DFT results

Crystal & Symmetry & Case & Functional & Remark & Result & experimental value \\
\hline
(0001)-oriented hexagonal sodium bismuthide surface & P6$_3$/mmc & 19.2 Å film & DFT-r2SCAN & - & EA 2.4 eV & - \\
3C-SiC & F-43m & (110) surface, 7.7 Å film, hydrogen-capped & PBE+D3(BJ) & - & EA 3.1 eV & - \\
(110)-oriented cubic gallium(III) nitride surface & - & 11.3 Å film & PET-OMat-S (machine-learned potential) & - & surface energy 1.7 J/m2 & - \\
ordered Mg$_{0.5}$Zn$_{0.5}$O & R-3m & - & SevenNet-l3i5 (machine-learned potential) & - & atomic volume 10 Å3/atom & - \\
ordered Rb$_{0.5}$Na$_{0.5}$O & Pmmn & - & WC & doubtful: it includes the strain energy of another functional's geometry & E$_f$ -1.0 eV/atom & - \\
(110)-oriented molybdenum tetraboride surface & Immm & 10.1 Å film & revPBE & - & average DOS within approximately ±0.2 eV of the Fermi level 0.242 states/eV per atom & - \\
RhCu$_2$Mo & P-6m2 & - & DFT (LDA) & - & length of lattice vector a 2.624 angstrom; c lattice constant 8.616 angstrom & - \\
rocksalt silver(I) bromide & Fm-3m & - & HSE06@PBE & - & calculated E$_g$ 2.0 eV & band gap 2.5 eV (powder, UV-vis diffuse reflectance) \\
VTaO4 & Pmn21 & - & DFT-PBE & - & average DOS within approximately ±0.4 eV of the Fermi level 0.382 states/eV per atom; spin polarisation near the Fermi level 73.37 %; max. atomic spin moment m$_s$ 1.831 Bohr magnetons & - \\
BiBa$_4$AsSb$_2$O$_{12}$ & I4/mmm & - & MACE-MPA-0 (machine-learned potential) & - & arithmetic mean of the Voigt and Reuss shear moduli 60.17 GPa; aggregate Young's modulus Y (VRH) 154.7 GPa; ω$_{max}$(Γ) of the simulation cell 600.7 cm⁻¹; Poisson's ratio (Voigt–Reuss–Hill average) 0.285; longitudinal wave velocity of the polycrystalline aggregate 5.422 km/s; polycrystalline transverse sound velocity 2.971 km/s & - \\
ordered Ni$_2$Ge$_{0.25}$Si$_{0.75}$ & Pm & V$_{\mathrm{Si}}^{×}$ (site 3 of 3), 24-atom cell & DFT-PBEsol & doubtful: the average over energy may be far from the value at the Fermi level itself, and can even change the other way & average DOS within approximately ±0.4 eV of the Fermi level 0.505 states/eV per atom & - \\
H$_4$FeMnO$_4$ & P2/m & 2D sheet, 1 layer & PW91 & not the ground state & EA 0.9 eV & - \\
(11-20)-oriented HCdOCl surface & P6$_3$mc & 3.7 Å film & HSE06@PBE & - & calculated minimum direct band gap 5.053 eV & - \\
(100)-oriented PtNi surface & C2/m & 17.4 Å film & DFT-PBE & - & mean nearest-neighbour distance 2.598 angstrom; slab thickness d between the centres of the outermost atoms 15.32 angstrom; minimum distance between any two atoms 2.591 angstrom & - \\
Ru$_5$W$_4$Ti & P4/mmm & - & PBEsol+SOC & - & average DOS within approximately ±0.4 eV of the Fermi level 0.883 states/eV per atom & - \\
ordered Cd$_{0.5}$Zn$_{0.5}$O & P3m1 & V$_{\mathrm{O}}^{×}$ (next to 1 Cd and 3 Zn), 36-atom cell, from the pure elements & SevenNet-0 (machine-learned potential) & - & formation energy E$_f$ 3.3 eV & - \\